[HSE12] FeP3O7 [C222_1, #20] (remark: not the ground state; doubtful): calculated bandgap energy = 0.00 eV
[GGA-PBEsol] chalcopyrite copper gallium telluride: calculated Eg (direct) = 0.341 eV; vs experiment: band gap = 1.18 eV (chalcopyrite)
[r²SCAN] SnC9Si2 [P-4m2], +3.6% uniaxial strain along [110]: average volume per atom = 8.8 Å^3/atom
[r²SCAN] CuMo8 intermetallic [I4/mmm, #139]: stiffness matrix element C33 = 427.4 GPa, stiffness matrix element C44 = 85.45 GPa, polycrystalline Poisson's ratio ν (Hill average) = 0.349, longitudinal sound velocity vl (polycrystalline) = 6.011 km s⁻¹, speed of sound (shear waves, polycrystal) = 2.896 km s⁻¹, Debye temperature from elastic constants = 390.5 K
[r²SCAN] Ag3Pd3InSb (silver palladium indium antimonide) [Imm2, #44], +1.2% (010) biaxial strain: density of states N(E) averaged over approximately EF ± 0.2 eV = 0.353 states/eV per atom, strain energy Es = 2.568 meV/atom, mean in-plane stress (negative in compression) = 1.925 GPa
[HSE] Ag2HgGeSOTe2 [P1, #1], biaxially strained by +1% in the (001) plane, cell otherwise fixed: calculated Eg (direct) = 0.288 eV
[HSE] Li2YScTe4 (lithium yttrium scandium telluride) [P2/m, #10]: calculated Eg (direct) = 1.286 eV
[OFR2] ordered Al0.8Ga0.2N [I-4m2, #119] (remark: doubtful): directionally averaged hole effective mass (harmonic mean) = 0.692 mₑ
[GGA-PBEsol] Zr2MoSi2 [P4/mbm]: softest optical mode frequency at q = 0 (negative if unstable) = 89.93 1/cm, power reflection coefficient at 589 nm = 54.61 %, n(589 nm) = 3.794, 589 nm extinction coefficient = 3.233, n(193 nm) = 2.344, 193 nm extinction coefficient = 2.475
[mBEEF] Sr2FeTaO6 (strontium iron tantalum oxide) [P4/mmm, #123]: average volume per atom = 12.8 Å^3/atom; vs experiment: Sr2FeTaO6 (P21/c): volume = 12.57 Å³/atom (diffraction)
[rVV10] Mo4TiSTe9 [Cm, #8]: average volume per atom = 26.2 Å^3/atom
[vdW-DF3-opt1] Rh2Ga2Sn intermetallic [P-3m1, #164]: density of states N(E) averaged over approximately EF ± 0.2 eV = 0.564 states/eV per atom
[r²SCAN] Ti2V2CN3 [Cmmm], +2.4% uniaxial strain along [001]: unit-cell parameter a = 5.893 Å, unit-cell edge length b = 8.347 Å, unit cell dimension c = 3.037 Å, density = 5.594 g/cm3, average nearest-neighbor distance ⟨dNN⟩ = 2.059 Å, shortest bond length from Ti to its first coordination sphere = 2.071 Å
[DFT-LDA] Ni8AuPdSn2 intermetallic [P3m1, #156] (remark: doubtful: it includes the strain energy of another functional's geometry): formation energy per atom = -0.08 eV per atom
[GGA-PBEsol] Y6AsP4Bi [C2/m, #12], [001] axis strained uniaxially by +0.8%: average volume per atom = 23.7 Å^3/atom
[HSE] Sc3CP [Cmcm, #63]: softest optical mode frequency at q = 0 (negative if unstable) = 137.2 1/cm
[vdW-DF3-opt1] SrCaLa2Ag2Te6 [Pm, #6]: calculated bandgap energy = 0.82 eV
[MVS] SnGe4Se5 [C2/m]: calculated bandgap energy = 0.00 eV
[r²SCAN] InCrBF6 [P1], spins parallel: net magnetic moment μ = 0.44 μB per atom
[TASK] Cd3W2N6 [I4/mmm]: density of states N(E) averaged over approximately EF ± 0.4 eV = 0.078 states/eV per atom
[MACE-MPA-0 (machine-learned potential)] HfZr2TiS8 (hafnium zirconium titanium sulfide) [C222, #21]: formation energy per atom = -1.34 eV per atom
[HISS] Ti2ZrRuN4 (titanium zirconium ruthenium nitride) [P-6m2, #187]: density of states N(E) averaged over approximately EF ± 0.2 eV = 0.278 states/eV per atom
[HSE] Cs2HgSnS4 (cesium mercury tin sulfide) [C2, #5]: calculated Eg (direct) = 2.883 eV, directionally averaged hole effective mass (harmonic mean) = 2.344 mₑ
[r2SCAN+rVV10] α-MnMoO4-type CrVO4 [C2/m], at 4.5 GPa: maximum site-projected spin moment = 2.753 μ_B; vs experiment: CrVO4 (CrVO4 type, Cmcm) at ambient pressure: ordered moment = 2.1 μB (for Cr, neutron diffraction)